First-principles data

At the HSE06 level, a (101) film of TaRu5Si4 (about 9 Å thick (on the ordered crystal's own axes)) shows a computed band gap E_g of 0.00 eV.
At the HSE06 level, a thin (100)-oriented layer of barium zinc titanium selenide BaZnTiSe4 (about 12 Å thick (on the ordered crystal's own axes), with S for the outermost Se) shows a computed band gap E_g of 2.74 eV.
At the HSE06 level, the (001) surface of Rh2Si [Pnma] (11.1 Å film) shows a computed band gap E_g of 0.00 eV.
At the HSE06 level, the (11-20) surface of Au2AgCuIn [R3m] (8.9 Å film) shows a computed band gap E_g of 0.00 eV.
According to optB88-vdW, the (110) surface of Y2Cu2Ga [Cmmm] (11.6 Å film) has a computed band gap E_g of 0.00 eV.
According to HISS, the (110) surface of LiMnF4 [P21/c] (8.5 Å film) has a computed band gap E_g of 5.25 eV.
At the HSE06 level, a thin (110)-oriented layer of BaVS3 (barium vanadium sulfide) (about 11 Å thick, with O for the outermost S) (remark: doubtful) shows a computed band gap E_g of 1.05 eV.
According to mBEEF, the (11-20) surface of CaCuAs [P-6m2] (10.2 Å film) (remark: doubtful: so small a gap may close between the k-points) has a computed band gap E_g of 0.03 eV.
At the HSE12s level, the hafnium palladium silicide HfPdSi [P2_1/m, No. 11] shows a computed band gap E_g of 0.00 eV.
At the HSE06 level, the holmium platinum silicide HoPtSi [Pnma, No. 62] shows a computed band gap E_g of 0.00 eV.
At the HSE06 level, PbSbO2I [Cmcm, No. 63] shows a computed band gap E_g of 2.51 eV. Measurements on PbSbO2I (alloy, I4/mmm) find a band gap of 2.48 eV (UV/Vis diffuse reflectance).
At the HSE06 level, a (10-10)-oriented surface of potassium zinc antimonide K4ZnSb2 [R-3m, No. 166] (6.9 Å film) shows a computed band gap E_g of 0.00 eV.
At the HSE06 level, a thin (110)-oriented layer of intermetallic MgSc3In2 (about 8 Å thick, with Al for the outermost In) shows a computed band gap E_g of 0.00 eV.
At the r2SCAN level, SnSi3C [Cm, No. 8] shows a computed band gap E_g of 0.00 eV.
According to r2SCAN, a (101)-oriented surface of intermetallic InGa2Sn [P4/nmm, No. 129] (4.1 Å film) has a computed band gap E_g of 0.00 eV.
According to HSE06, a (11-20)-oriented surface of cesium manganese vanadium chloride CsMnVCl6 [P312, No. 149] (6.3 Å film) has a computed band gap E_g of 3.10 eV.
At the sX-LDA level, a freestanding sheet of ordered PtS1.5Se0.5 [P2_1/m, No. 11] (2 layers) shows a computed band gap E_g of 1.00 eV.
At the HSE06 level, a (100)-oriented surface of Ag2TlAsS4 [I222, No. 23] (10.0 Å film) shows a computed band gap E_g of 2.20 eV.
According to HSE06, a thin (100)-oriented layer of intermetallic ZrAgAl (about 11 Å thick, with Pd for the outermost Ag) has a computed band gap E_g of 0.00 eV.
According to optB86b-vdW, KNaBeGeCl6 [R3, No. 146] has a computed band gap E_g of 4.08 eV.
According to DSH, the cadmium beryllium selenide CdBe2Se3 [Cc, No. 9] has a computed band gap E_g of 3.74 eV.
At the rVV10 level, Nb3VSe8 [Imm2] shows a computed band gap E_g of 0.00 eV.
At the HSE06 level, the (111) surface of Cu2P [Fm-3m] (12.5 Å film) shows a computed band gap E_g of 0.00 eV.
At the HSE06 level, a thin (11-20)-oriented layer of intermetallic Pt2Ag (about 12 Å thick ({110} on the underlying cubic axes), with Li for the outermost Ag) shows a computed band gap E_g of 0.00 eV.
According to HSE06, ScTlSe2 [R-3m] has a computed band gap E_g of 1.06 eV.
At the r²SCAN+SOC level, clinopyroxene CaZnGe2O6 shows a computed band gap E_g of 3.29 eV.
At the PBEsol level, a (101)-oriented surface of Sr6Sb3O2 [I4/mmm, No. 139] (4.9 Å film) shows a computed band gap E_g of 0.00 eV.
At the vdW-DF-C09 level, the hafnium titanium molybdenum silicide HfTi4MoSi4 [P4/m, No. 83] shows a computed band gap E_g of 0.00 eV.
At the HSEsol level, the cesium lanthanum bismuth sulfide Cs2La2Bi2S [I4/mmm, No. 139] shows a computed band gap E_g of 0.00 eV.
At the PBEsol level, intermetallic CoRuNi4Cu6 [Cm, No. 8] shows a computed band gap E_g of 0.00 eV.
At the MS2 level, the calcium silver sulfide CaAg2S2 [P-3m1, No. 164] shows a computed band gap E_g of 1.05 eV.
At the r²SCAN+rVV10 level, a (11-20)-oriented surface of palladium lead fluoride PdPbF6 [R-3m, No. 166] (3.7 Å film) shows a computed band gap E_g of 1.80 eV.